{"formula": "MgCuO2", "sg": "Cmme, no. 67", "case": "+1.5% uniaxial strain along [010]", "xc": "PBEsol", "theoretical band gap [eV]": 0.00}
{"formula": "BaGeAs2O8", "sg": "C2/m, no. 12", "case": "-1% biaxial strain in the (001) plane", "xc": "HSE06", "theoretical band gap [eV]": 5.18}
{"formula": "AuAlSeTe", "sg": "I212121, no. 24", "xc": "HSE06", "theoretical band gap [eV]": 1.18}
{"formula": "zincblende zinc monoselenide", "sg": "F-43m, no. 216", "case": "+0.75% uniaxial strain along [110]", "measured": "unstrained ZnSe (cubic, F-43m): band gap 2.67 eV (300 K)", "xc": "DD-RSH-CAM", "theoretical band gap [eV]": 2.95}
{"formula": "Al3BP3Sb", "sg": "Amm2, no. 38", "xc": "AM05", "theoretical band gap [eV]": 0.70}
{"formula": "baddeleyite-type NbNO", "sg": "P21/c", "case": "+1.5% biaxial strain in the (010) plane", "measured": "NbNO (P21/c): optical gap 2.1 eV (at an unstated temperature, on a film)", "xc": "DSH", "theoretical band gap [eV]": 3.01}
{"formula": "Na2RuBr6", "sg": "R-3, no. 148", "xc": "LDA", "theoretical band gap [eV]": 0.00}
{"formula": "Na2CaO2", "sg": "P-3m1, no. 164", "xc": "HSE06", "theoretical band gap [eV]": 4.31}
{"formula": "Ti2IrSi3", "sg": "P4/mmm, no. 123", "xc": "HSE06", "theoretical band gap [eV]": 0.00}
{"formula": "β-plumbous oxide", "case": "+1% biaxial strain in the (100) plane, other dimensions held", "measured": "unstrained PbO (massicot, Pbcm): band gap 2.8 eV", "xc": "r2SCAN+rVV10", "theoretical band gap [eV]": 2.44}
{"formula": "LaAuIn5", "sg": "P4/mmm, no. 123", "xc": "HISS+SOC", "theoretical band gap [eV]": 0.00}
{"formula": "FeC2N2S2", "sg": "C2/m, no. 12", "case": "+1.5% uniaxial strain along [100], other dimensions held", "measured": "unstrained FeC2N2S2 (C2/m): band gap 3.2 eV (powder, diffuse reflectance)", "xc": "HSE06", "remark": "not the ground state", "theoretical band gap [eV]": 2.58}
{"formula": "TiPtSi", "sg": "F-43m, no. 216", "xc": "DD-r2SCANH", "theoretical band gap [eV]": 1.41}
{"formula": "In2Ga2PAs3", "sg": "R3m", "xc": "HSE06", "theoretical band gap [eV]": 0.58}
{"formula": "MgCd4Te2Se3", "sg": "P1", "case": "on the lattice of MgZn4Te2Se3", "xc": "HSE06", "theoretical band gap [eV]": 2.22}
{"formula": "SiC2P4", "sg": "Pn-3m, no. 224", "xc": "HSE06", "theoretical band gap [eV]": 0.00}